DFT (r2SCAN) predicts that As1 Sc2 Te1 [P63/mmc, #194] has a V/N of 22.8 Å³ per atom.
DFT (PBEsol) gives Al3 Co2 Fe7 [Immm, #71] (ordered, space group Immm, 67% unlike pairs) a V/N of 11.3 Å³ per atom.
DFT (PBEsol) predicts that F6 Li1 Na1 V1 [P312, #149] has a V/N of 11.3 Å³ per atom.
SevenNet-0 (machine-learned potential) predicts that BaCdO2 [P3121] has a V/N of 20.6 Å³ per atom. Experimentally, BaCdO2 (Pnma) has a volume of 16.86 Å³/atom (diffraction).
r2SCAN+D3(BJ)-ATM predicts that C4H20Cl6Ir2O6 [P-1, #2] has a V/N of 11.0 Å³ per atom.
SevenNet-l3i5 (machine-learned potential) gives Al1 Ir7 [I4/mmm, #139] a V/N of 14.4 Å³ per atom.
MACE-MPA-0 (machine-learned potential) gives Al2 Ir1 Sr2 [C2/m, #12] a V/N of 27.0 Å³ per atom.
r2SCAN+D4 predicts that Cl1 Ga1 S1 [Amm2, #38] (-0.75% isotropic strain within the (001) plane) has a V/N of 25.6 Å³ per atom.
DFT (r2SCAN) gives Al4 Cu2 Nb1 W1 [C2, #5] a V/N of 14.6 Å³ per atom.
DFT (PBEsol) gives Ti3Si4Ge2 [C2] a V/N of 14.4 Å³ per atom.
DFT (PBEsol) predicts that Cr1 Ir1 O6 Tl1 [P312, #149] (remark: doubtful) has a V/N of 11.8 Å³ per atom.
vdW-DF3-opt2 gives O6 Sr2 Ta1 Zr1 [Fm-3m, #225] a V/N of 13.7 Å³ per atom.